{"formula": "trigonal AuCuSn₂", "sg": "No. 164", "xc": "DFT (PBEsol)", "V/N [Å³/atom]": 20}
{"formula": "orthorhombic RbLaSi₄", "sg": "No. 20", "xc": "DFT-LDA", "V/N [Å³/atom]": 23}
{"formula": "diamond cubic Si", "sg": "Fd-3m", "experiment": "volume = 20.02 Å³/atom (300 K, diffraction)", "xc": "DFT (PBEsol)", "V/N [Å³/atom]": 20}
{"formula": "cubic LiNiCdIn", "sg": "No. 216", "xc": "DFT (PBE)", "V/N [Å³/atom]": 16}